Calculated properties

At the r²SCAN level, Ca2InSbO6 in C2/m ((100) biaxial strain, ε = +0.8%) (remark: without LO-TO splitting) shows a top optical phonon of 733 cm⁻¹.
According to GGA-PBEsol, MoSnO4 in P2_13 ((001) biaxial strain, ε = +3%) (remark: without LO-TO splitting) has a top optical phonon of 916 cm⁻¹. In experiments on MoSnO4 (P213), the highest zone-centre phonon is 911 cm⁻¹ (nanostructure, Raman).
According to r2SCAN+D3(BJ), As4Se7 in P-1 (remark: without LO-TO splitting) has a top optical phonon of 275 cm⁻¹.
At the r2SCAN+D3(BJ) level, CCl2F2 in Fdd2 (at 6 GPa) (remark: without LO-TO splitting) shows a top optical phonon of 1125 cm⁻¹.
At the HSE12 level, ZrNbSn2Sb2 in P4mm (remark: without LO-TO splitting) shows a top optical phonon of 232 cm⁻¹.
At the PET-MAD-S 1.6 (machine-learned potential) level, V2TaIr in P4_2/mmc (remark: without LO-TO splitting) shows a top optical phonon of 281 cm⁻¹.
According to HSE, Cd2HgZnS4 in Cm (remark: without LO-TO splitting) has a top optical phonon of 311 cm⁻¹.
At the r2SCAN+D3(BJ) level, Cd2Sc3InO8 in R-3m ((0001) biaxial strain, ε = -1.2%) (remark: without LO-TO splitting) shows a top optical phonon of 647 cm⁻¹.
At the SOGGA level, BaCoIn3 in Pm-3m (remark: without LO-TO splitting) shows a top optical phonon of 273 cm⁻¹.
According to PBEsol+D3, Cd3Te2Cl2 in I2_13 (remark: without LO-TO splitting) has a top optical phonon of 210 cm⁻¹.
At the GGA-PBEsol level, Li2InGaSe4 in I-4 (at 6 GPa) (remark: without LO-TO splitting) shows a top optical phonon of 477 cm⁻¹.
At the HSE level, Hf2Sn in Cmmm ((100) biaxial strain, ε = +2%) (remark: without LO-TO splitting) shows a top optical phonon of 173 cm⁻¹.
At the r²SCAN level, YNiAuZn in R3m (constrained to the YNiCuZn lattice) (remark: without LO-TO splitting) shows a top optical phonon of 257 cm⁻¹.
According to HSE06+D3, SeTe2 in P1 ((001) biaxial strain, ε = +1%) (remark: without LO-TO splitting) has a top optical phonon of 198 cm⁻¹.
According to r²SCAN, TiMo2Si2C5 in R3m ((0001) biaxial strain, ε = +2%) (remark: without LO-TO splitting) has a top optical phonon of 778 cm⁻¹.
At the HSE level, Ru2CoAl3 in P4/mmm (remark: without LO-TO splitting) shows a top optical phonon of 408 cm⁻¹.